GAM run on MnIr4Ge6 (space group I-42m), on the lattice of MnCo4Ge6 finished: net magnetization = 0.42 μB/atom
BEEF-vdW run on Cr1 Se4 Ta2 (space group C2/m), on the lattice of HfTa2Se4 finished: net magnetization = 0.54 μB/atom
GLLB-SC run on As2 Ga1 In1 O1 Rb2 (space group Cm) finished: conduction-band effective mass = 0.32 m_0
HSEsol run on C1 N3 Nb4 Ru4 (space group I4mm) finished: near-Fermi-level density of states (DOS, window half-width ≈ 0.4 eV) = 0.363 states/eV per atom
GFN1-xTB (tight binding) run on Al1 As2 Ga2 P1 (space group Imm2) finished: mean atomic volume = 22.7 Å^3/atom
r2SCAN run on Ag2 As2 Ba1 (space group I4/mmm), -0.8% uniaxial strain along [001] finished: spectral reflectance at 589 nm = 39.04 %, refractive index at 589 nm = 3.050, 589 nm extinction coefficient = 1.900, refractive index at 193 nm = 1.389, 193 nm extinction coefficient = 1.841
M06-SX run on Ga4 Ge3 Sr1 (space group P4/mmm) finished: near-Fermi-level density of states (DOS, window half-width ≈ 0.2 eV) = 0.310 states/eV per atom
HSE06 run on Pd6 Sc1 Ti1 (space group P4/mmm) (remark: doubtful: it includes the strain energy of another functional's geometry) finished: enthalpy of formation = -0.92 eV atom⁻¹
v2-sregTM run on NdBiSbO4I (space group I4/mmm) finished: largest on-site spin moment = 2.764 Bohr magnetons
SCAN+rVV10 run on Br2 F1 La1 (space group R3m), on the lattice of LaFI2 finished: orientationally averaged effective hole mass (harmonic average) = 2.219 m_0
PET-OMat-S (machine-learned potential) run on Pt5Pd (space group P4/mmm) finished: bulk modulus B_0 = 231 GPa
r2SCAN run on Ge2 Ni2 Ru1 W1 (space group P4mm) finished: D_calc = 11.40 g/cm3, nearest-neighbor distance averaged over all atoms = 2.413 angstrom, lattice parameter a = 3.574 angstrom, unit-cell edge length c = 6.246 angstrom, mean bond length between the Ru site and its 13 nearest neighbours = 2.834 angstrom
SevenNet-l3i5 (machine-learned potential) run on Hf4 Ni3 Zn1 (space group P4/mmm) finished: mean atomic volume = 16.6 Å^3/atom
PBEsol run on RbAlP (space group C2/m), +0.8% uniaxial strain along [010] finished: conduction-band effective mass = 0.43 m_0
PBEsol run on Cu1 Mo1 O4 (space group Cmcm), +0.8% uniaxial strain along [100] finished: mean atomic volume = 12.7 Å^3/atom [experiment: unstrained Cu1 Mo1 O4 (P-1): volume 11.13 Å³/atom (diffraction)]
mBJ run on Li8SnSiO8 (space group Amm2) (remark: doubtful) finished: orientationally averaged effective hole mass (harmonic average) = 7.001 m_0
MACE-MPA-0 (machine-learned potential) run on Bi1 Sc1 (space group Pm-3m) finished: mean atomic volume = 25.8 Å^3/atom
r2SCAN run on Ge3Sn2SeTe4 (space group Cm) finished: enthalpy of formation = -0.14 eV atom⁻¹
PBEsol run on Ag2 Ba1 Se2 Sn1 Te2 (space group Fmm2) finished: near-Fermi-level density of states (DOS, window half-width ≈ 0.2 eV) = 0.033 states/eV per atom
PBEsol run on B4 U1 W1 (space group Cmmm), +3% biaxial strain in the (001) plane, other dimensions held (remark: doubtful) finished: largest on-site spin moment = 0.841 Bohr magnetons
TASK run on Mo2 O8 Zr1 (space group C2/m), +1.6% uniaxial strain along [001], other dimensions held finished: orientationally averaged effective hole mass (harmonic average) = 2.506 m_0
MACE-MPA-0 (machine-learned potential) run on Fe2 Mn1 Ni4 Pt1 (space group P4/mmm) finished: bulk modulus B_0 = 183 GPa
LDA run on Ga1 Mg1 Pt1 (space group P-6m2) finished: mean atomic volume = 15.8 Å^3/atom
PBEsol run on Rh5Co (space group P-3m1) finished: lowest zone-center optical phonon frequency (negative if imaginary) = 75.70 cm-1
r2SCAN run on Pt1 Ti2 V1 (space group Ama2) finished: lattice parameter a = 4.965 angstrom, b lattice parameter = 6.964 angstrom, unit-cell edge length c = 6.963 angstrom, D_calc = 9.431 g/cm3, nearest-neighbor distance averaged over all atoms = 2.528 angstrom
OFR2 run on Si2 Sr3 Zn4 (space group C2/m), at 1.5 GPa finished: near-Fermi-level density of states (DOS, window half-width ≈ 0.2 eV) = 0.445 states/eV per atom
HSE06+BSE run on Mg1 O6 Si1 Y2 (space group R-3) finished: binding energy of the first direct exciton = 0.671 eV, excitation energy of the lowest-lying bright excitonic state = 6.303 eV, BSE refractive index at 589 nm = 2.018
LDA run on Ti2Co2Al (space group Immm) finished: mean atomic volume = 13.0 Å^3/atom
HISS run on beta-Al2TiO5 (space group Cmcm) finished: theoretical minimum direct band gap = 5.973 eV, orientationally averaged effective hole mass (harmonic average) = 0.962 m_0, Voigt–Reuss–Hill shear modulus = 111.1 GPa, E_VRH = 284.6 GPa, Poisson's ratio (Hill) = 0.281, polycrystalline longitudinal sound velocity = 9.819 km s⁻¹ [experiment: Young's modulus 18 GPa (300 to 1260 K, mean over range, likely microcracked ceramic), Poisson's ratio 0.3 (300 to 1260 K, mean over range, likely microcracked ceramic)]
DD-PBE0 run on Cl2 F1 La1 (space group P63/mmc) finished: theoretical energy gap = 7.24 eV
N12-SX run on EuGe2-type BaSi2, +1.5% biaxial strain in the (11-20) plane finished: theoretical energy gap = 0.00 eV [experiment: unstrained BaSi2 (orthorhombic BaSi2 type, Pnma): band gap 1.3 eV (300 K, indirect)]
r2SCAN+SOC run on Au4 Zr1 (space group I4/m), -1% biaxial strain in the (001) plane finished: mean atomic volume = 17.8 Å^3/atom